Computed values

crystal; symmetry; system; theory; remark; result; experiment
NbIrCo; P6_3/mmc; -; GGA-PBEsol; -; frequency of the lowest Γ-point optical mode (negative values denote imaginary frequencies) 109.0 cm⁻¹; -
Sr5SSe4; I4/mmm; -; r²SCAN+D4; -; directional harmonic mean hole mass ⟨1/m_h*⟩⁻¹ 0.495 m₀; -
Sc6Co3In2Ga; Cmmm; -; HSE06; -; magnetic moment per atom 0.30 μ_B/atom; -
chalcostibite CuSbS2; Pnma; +1.2% biaxial strain in the (100) plane; r²SCAN; without LO-TO splitting; highest optical phonon frequency at Γ 336 cm⁻¹; CuSbS2 (orthorhombic chalcostibite, Pnma): highest zone-centre phonon 332 cm⁻¹ (film, Raman spectroscopy)
CrSe2; R-3m; -; LDA; -; magnetic moment per atom 0.72 μ_B/atom; -
Ga3Al5; Cmmm; -; r²SCAN; -; room-temperature resistivity 5.1 μΩ-cm; -
RuCoGaGe; F-43m; -; MACE-MPA-0 (machine-learned potential); -; frequency of the lowest Γ-point optical mode (negative values denote imaginary frequencies) 176.1 cm⁻¹; -
HfMoGe; Pnma; -; SevenNet-0 (machine-learned potential); without LO-TO splitting; highest optical phonon frequency at Γ 239 cm⁻¹; -
In2PbCl6; R3; -; PET-MAD-S 1.6 (machine-learned potential); -; "stiffness matrix element C44 7.53 GPa; VRH Poisson's ratio 0.357; longitudinal sound speed in the polycrystalline material 2.020 km s⁻¹; transverse acoustic velocity v_T in polycrystalline form 0.953 km s⁻¹; θ_D from elastic constants 103.8 K"; -
BP; R-3m; -; WC; -; mean atomic volume 11.9 Å³ per atom; BP (F-43m): volume 11.68 Å³/atom (diffraction)
Ca3NbO4; P2/c; -; r²SCAN; -; heat of formation -2.76 eV atom⁻¹; -
SrZn2PbTeSe3; Pm; -; GGA-PBEsol; doubtful; directional harmonic mean hole mass ⟨1/m_h*⟩⁻¹ 0.472 m₀; -
SrPdCl6; R-3; -; PET-MAD-S 1.6+D3(BJ) (machine-learned potential); -; frequency of the lowest Γ-point optical mode (negative values denote imaginary frequencies) 82.11 cm⁻¹; -
GdScO3; Pnma; -3% uniaxial strain along [001]; MACE-MPA-0 (machine-learned potential); without LO-TO splitting; highest optical phonon frequency at Γ 641 cm⁻¹; unstrained GdScO3 (Pnma): highest zone-centre phonon 669 cm⁻¹ (single crystal, polarized Raman scattering at room temperature)
Ir2Al3; P-3m1; -; GGA-PBEsol; -; frequency of the lowest Γ-point optical mode (negative values denote imaginary frequencies) 130.8 cm⁻¹; -
Nb2W; P-3m1; -; TM; -; calculated band-gap energy 0.00 eV; -
V2Si; I4/mcm; -; HSE03; -; "stiffness matrix element C33 355.7 GPa; stiffness matrix element C44 101.7 GPa; VRH Poisson's ratio 0.295; longitudinal sound speed in the polycrystalline material 7.788 km s⁻¹; transverse acoustic velocity v_T in polycrystalline form 4.202 km s⁻¹; θ_D from elastic constants 594.5 K"; -
VPt; P4/nmm; -; WC; -; mean atomic volume 14.3 Å³ per atom; VPt (P4/mmm): volume 14.08 Å³/atom (diffraction)
MgLaZn2In; I-4m2; -; WC; -; calculated band-gap energy 0.00 eV; -
Sn2CN4; Aea2; +1.2% uniaxial strain along [001]; BLYP; -; calculated E_g (direct) 1.302 eV; -
Zr2WRh; P4/mmm; -; BLYP; -; mean atomic volume 19.1 Å³ per atom; -
CoPSe; P2_13; -; LDA; -; frequency of the lowest Γ-point optical mode (negative values denote imaginary frequencies) 163.2 cm⁻¹; -
Mg6Zr2NbPb3; C2/m; -; vdW-DF-C09; -; density of states within about 0.4 eV of the Fermi energy 0.556 states/eV per atom; -
Ga8TeSe7; P3m1; -0.75% uniaxial strain along [11-20]; r²SCAN+D3(BJ); -; mean atomic volume 25.2 Å³ per atom; -
CoB; Pnma; +1.5% shear strain between [001] and [010]; MACE-MPA-0 (machine-learned potential); -; frequency of the lowest Γ-point optical mode (negative values denote imaginary frequencies) 176.0 cm⁻¹; -
YCu2Ge2; I4/mmm; -; r²SCAN; -; "mass density 7.193 g/cm3; average nearest-neighbor distance ⟨d_NN⟩ 2.557 Å; cell length a 4.033 Å; c 10.25 Å; average distance from the Cu site to its 4 nearest neighbors 2.420 Å"; a = 4.035, c = 10.303 Å (CeAl2Ga2 type)
Pd2PtTeS4Se; P1; -; r²SCAN+rVV10; doubtful: it includes the strain energy of another functional's geometry; heat of formation -0.36 eV atom⁻¹; -
SrCaO2; I4_1/amd; -; RPA@r²SCAN; -; structural energy difference relative to the R-3m form 9.54 meV/atom; -
3R-CuInO2; -; -; HSE06; -; calculated band-gap energy 1.68 eV; -
NaCaBi; F-43m; -; MS0; -; m_e* 0.13 m₀; -
Na2PdH6; Fm-3m; +1% uniaxial strain along [001]; r²SCAN; -; ε_s 7.1; -
ScCu2In; Fm-3m; on the lattice of GdCu2In; HSE06; -; calculated band-gap energy 0.00 eV; -